Calculated properties

Crystal; Space group; System; Method; Remark; Result; observed
CuGaTe2 (copper gallium telluride); R3m, No. 160; -; PET-MAD-S 1.6 (machine-learned potential); -; volume 27.6 Å3/atom; -
Li3BiS3; R3c, No. 161; -; GGA-PBEsol; -; "unit-cell parameter a 10.78 Å; lattice constant c 8.052 Å; volumetric mass density 4.010 g/cc; mean nearest-neighbour (NN) spacing 2.427 Å; distance from sulfur to the closest atom in its first coordination shell 2.402 Å; distance from S to its farthest first-shell neighbor 2.577 Å"; -
Sc2InGaS6; P-6m2; -; GGA-PBEsol; -; ΔE_f -1.13 eV atom⁻¹; -
MoReS2Te2; -; 2D sheet, uniaxially strained by +2.4% along a shortest lattice vector; r²SCAN; doubtful; work function 3.68 eV; -
CoPtNi2; R3m, No. 160; -; PET-OMat-S (machine-learned potential); -; "elastic modulus C44 80.13 GPa; VRH Poisson's ratio 0.296; aggregate compressional wave velocity V_P 5.182 km s⁻¹; S-wave velocity of the polycrystalline material 2.789 km s⁻¹; elastic Debye temperature θ_D 401.3 K"; -
In2Ga2PAs3; R3m, No. 160; -; DFT-LDA; doubtful: it includes the strain energy of another functional's geometry; ΔE_f -0.24 eV atom⁻¹; -
MnPtS2; P-3m1, No. 164; -; DFT-LDA; not the ground state; volume 14.2 Å3/atom; -
w-boron nitride; -; under uniaxial strain of -3% in the [0001] direction; DFT-LDA; -; volume 5.6 Å3/atom; unstrained BN (F-43m): volume = 5.91 Å³/atom (diffraction)
layered lithium nickel oxide; -; at a pressure of 5 GPa; GGA-PBE; -; magnetic moment per atom 0.25 μ_B/atom; -
TiSiO4; Cmmm; -; GGA-PBEsol; -; m_e* 0.81 m_0; -
SnGe3Si2N8; Pm, No. 6; -; HSE06@PBE; -; theoretical band gap 3.65 eV; -
2H-tungsten diselenide; P6_3/mmc, No. 194; under uniaxial strain of -3.6% in the [0001] direction; MACE-MPA-0+D3(BJ) (machine-learned potential); -; minimum optical phonon frequency ω_min at the Γ point (imaginary modes negative) 19.89 cm⁻¹; -
MnZn3; P4/mmm, No. 123; +2.25% isotropic strain within the (100) plane; revPBE; -; theoretical band gap 0.00 eV; -
CdSnMgO3; Pmm2, No. 25; at a pressure of 12 GPa; r²SCAN; -; "volumetric mass density 6.893 g/cc; mean nearest-neighbour (NN) spacing 2.086 Å; distance from magnesium to the closest atom in its first coordination shell 1.903 Å; distance from Mg to its farthest first-shell neighbor 2.228 Å; volume change -29.58 %"; -
TaVO5; Pm, No. 6; -; PET-MAD-S 1.6 (machine-learned potential); -; volume 12.5 Å3/atom; TaVO5 (Pnma): volume = 16.19 Å³/atom (diffraction)
GaAl3N4; P3m1; +1.6% uniaxial strain along [0001]; PBE0; -; theoretical band gap 5.43 eV; Al0.75Ga0.25N (alloy, wurtzite, P63mc): band gap = 5.25 eV (film, 300 K, deep-UV photoluminescence)